Calculated properties

r2SCAN meta-GGA predicts that BaPdAl2O5 [Ama2] has an atomic volume of 14.5 Å3/atom.
r2SCAN meta-GGA gives LiAg2F6 [P3] an atomic volume of 13.0 Å3/atom.
r2SCAN+U+rVV10 predicts that Mg2MnSnO6 [R-3] has an atomic volume of 10.4 Å3/atom.
r2SCAN+U predicts that NiCr2ZrO6 [P2_1/c] has an atomic volume of 10.0 Å3/atom.
r2SCAN+rVV10 predicts that B2TeS2 [P-1] has an atomic volume of 19.5 Å3/atom.
r2SCAN meta-GGA gives ZrTa2O6(O2) [F222] an atomic volume of 12.8 Å3/atom.
r2SCAN meta-GGA predicts that MnZn2As2 [P42/nmc] has an atomic volume of 20.2 Å3/atom.
r2SCAN meta-GGA predicts that Ni5B3 [P4/ncc] has an atomic volume of 8.6 Å3/atom.
r2SCAN+rVV10 predicts that Cu3NbTe4 [P-42m] has an atomic volume of 26.3 Å3/atom.
r2SCAN meta-GGA predicts that Mg3GeO5 [P2_1/m] has an atomic volume of 10.0 Å3/atom.
r2SCAN meta-GGA gives CuAu-ordered CuInS2 [P-4m2] an atomic volume of 21.2 Å3/atom. As measured, CuInS2 (I-42d) has a volume of 21.04 Å³/atom (diffraction).
r2SCAN+rVV10 predicts that SrCaThTe4 [P2/m] has an atomic volume of 38.6 Å3/atom.